BeAl2O4 (Fd-3m) by r2SCAN meta-GGA -> average volume per atom 8.1 Å3/atom; vs experimental value: BeAl2O4 (Pnma): volume 8.16 Å³/atom (diffraction)
GeSi₉ (I4̄) by HSE06 hybrid DFT -> calculated VBM–CBM gap 1.12 eV
Al₇Fe₄CsO₁₇ (P6₃/mmc) by a learned potential, on slabs that it relaxed and DFT didn't -> Wulff-averaged surface energy from slabs optimized by a machine learning interatomic potential without DFT relaxation 1.49 J m-2, area fraction of the dominant facet family in the Wulff shape (MLIP-relaxed slabs, no DFT relaxation) 43 %, Wulff shape flatness (MLIP-relaxed slabs, no DFT relaxation) 1.43, Wulff shape elongation (MLIP-relaxed slabs, no DFT relaxation) 1, Wulff particle sphericity Ψ (surface slabs relaxed by a machine-learning force field, not DFT) 0.91
Ti₃Sr₄GeO₁₂ (Im3̄m) by r2SCAN meta-GGA -> average volume per atom 11.7 Å3/atom
AlF₃ (Fd3̄m), (100) face by r2SCAN meta-GGA (remark: may be polar) -> specific surface energy 2.92 J m-2
TcVSi₄ (Cmmm) by r2SCAN meta-GGA -> rigidity modulus 184 GPa, elastic modulus 428 GPa
AlSc₂Cu₃O₆ (R3̄c) by r2SCAN meta-GGA -> ρ_calc 4.76 g/cm³, signed distance to the hull of all other phases (positive above) 39 meV per atom, cohesive energy per atom 5.82 eV per atom
AlZn₂AgTe₄ (P4̄2m) by r2SCAN+rVV10 -> ρ_calc 5.52 g/cm³, signed distance to the hull of all other phases (positive above) 23 meV per atom, cohesive energy per atom 2.98 eV per atom
Ta6WFe6 (R-3m) by r2SCAN meta-GGA -> ΔHf -0.10 eV per atom
Cs2Ta3ReO12 (P4332) by r2SCAN meta-GGA -> average volume per atom 15.7 Å3/atom
Sc6Ge2VS6 (Fm-3m) by r2SCAN meta-GGA -> ρ_calc 3.72 g/cm³, signed distance to the hull of all other phases (positive above) 47 meV per atom, cohesive energy per atom 5.38 eV per atom, DOS at EF 0.04 per eV per atom
PdNb₂Se₆ (Cmc2₁) by r2SCAN+rVV10 -> ΔHf -0.80 eV per atom
AlRe₂Mg (P4mm) by r2SCAN meta-GGA -> B0 161 GPa
GaO (Imm2) by r2SCAN meta-GGA -> ΔHf -1.73 eV per atom
TiBa₂O₄ (P2₁/c) by r2SCAN meta-GGA -> average volume per atom 17.8 Å3/atom; vs experimental value: volume 17.65 Å³/atom (diffraction)
InCuSc₂ (Fm3̄m) by r2SCAN meta-GGA -> ρ_calc 5.59 g/cm³, signed distance to the hull of all other phases (positive above) 72 meV per atom, cohesive energy per atom 3.96 eV per atom, DOS at EF 0.59 per eV per atom
RhSrO₃ (Pnma), (111) face by r2SCAN meta-GGA -> specific surface energy 1.34 J m-2
SnGeSbTe (R-3m) by r2SCAN+rVV10 -> ΔHf -0.04 eV per atom
Zr₂SiAs (P6₃/mmc) by r2SCAN meta-GGA -> magnetization M 0.00 μB per atom
AgNaCsSeCl (Cmc2₁) by r2SCAN+rVV10 -> ΔHf -1.31 eV per atom
Zr₂ThN₄ (Cmcm) by HSE06 hybrid DFT -> calculated direct gap Eg^dir 0.87 eV, calculated electronic band gap Eg with SOC included 0.44 eV, ρ_calc 8.32 g/cm³, signed distance to the hull of all other phases (positive above) -24 meV per atom
Sc₃₆NaAs₃₂Te₈ (P3m1) by r2SCAN+rVV10 -> calculated VBM–CBM gap 0.00 eV
NaBiTi2O6 (Amm2) by r2SCAN meta-GGA -> ΔHf -2.66 eV per atom
Hf₃₁CaC₁₆N₁₆ (R3m), (101̄1) face by r2SCAN meta-GGA -> CH₄ adsorption energy ΔE_ads in the molecular state from r2SCAN -0.14 eV
GaCsH₃ (P3̄m1) by r2SCAN meta-GGA -> average volume per atom 21.8 Å3/atom
ThPa3C4 (P4/mmm) by r2SCAN+rVV10 -> average volume per atom 17.0 Å3/atom
TaWB2 (C2/m), (211) surface by r2SCAN meta-GGA (remark: on (211), next to Ta and W) -> dissociative adsorption barrier of gas-phase N₂ (r2SCAN) 0.62 eV
Cu₄NbSi₂ (P4₂/mnm) by r2SCAN meta-GGA -> magnetization M 0.00 μB per atom
WMnIr6 (P-6m2) by r2SCAN meta-GGA -> magnetization M 0.00 μB per atom
Ga₃Cu₃Si₅P₈S₄ (C2) by HSE06 with spin-orbit coupling where it matters, averaged at 300 K, over all directions -> HSE06 mean hole effective mass mh* 0.49 m0
Ba2AlTaO6 (P-3m1) by r2SCAN meta-GGA -> ρ_calc 7.32 g/cm³, signed distance to the hull of all other phases (positive above) 5 meV per atom, cohesive energy per atom 6.54 eV per atom
Al₂Be₂CsSbTe₄ (P4̄2₁m) by HSE06+D3 -> calculated VBM–CBM gap 1.95 eV